BaGeS2 [P21/c], at 300 K / r2SCAN+rVV10 / median vg (heat carriers, highest-κ direction) 1.3 km/s / κ-weighted median phonon lifetime for transport along the most conductive direction 3.8 ps
SrMnIrO6 [P312], evaluated at temperature T = 300 K / r2SCAN+U / median vg (heat carriers, lowest-κ direction) 1.6 km/s / median τ of heat-carrying phonons along the direction of lowest κ 13 ps
Ba2Sb2O5 [P21/c] / r²SCAN / heat capacity per unit mass at constant volume and 298 K 0.322 J/(g K)
La(SeO3)F [P-1] / r²SCAN / low-frequency dielectric constant 8.7
ordered W0.75Mo0.25Te1.5Se0.5 [P-6m2], evaluated at temperature T = 300 K / r2SCAN+rVV10 / third-order anharmonic force in classically sampled thermal configurations as a percent of the harmonic force 14 / % of heat-carrying phonon scattering from 4ph processes 3 / 100 × κC/(κP + κC) 0.00
SrWO4 [P4/nbm] / r²SCAN (remark: without LO-TO splitting) / maximum zone-center phonon frequency (no LO-TO splitting) 921 cm^-1 [lab value: SrWO4 (I41/a): highest zone-centre phonon = 921 cm⁻¹ (room-temperature Raman scattering)]
barite-type BaBeF4, n-type carriers / HSE06 + spin-orbit coupling / thermoelectric power at 600 K and a carrier density of 1e+18 cm⁻³ -501 μV K⁻¹ / thermoelectric power at 600 K and a carrier density of 1e+19 cm⁻³ -305 μV K⁻¹ / thermoelectric power at 600 K and a carrier density of 1e+20 cm⁻³ -129 μV K⁻¹
In5As3S3 [Pmm2], evaluated at temperature T = 600 K / r2SCAN+rVV10 / third-order anharmonic force in classically sampled thermal configurations as a percent of the harmonic force 27 / % of heat-carrying phonon scattering from 4ph processes 41 / 100 × κC/(κP + κC) 8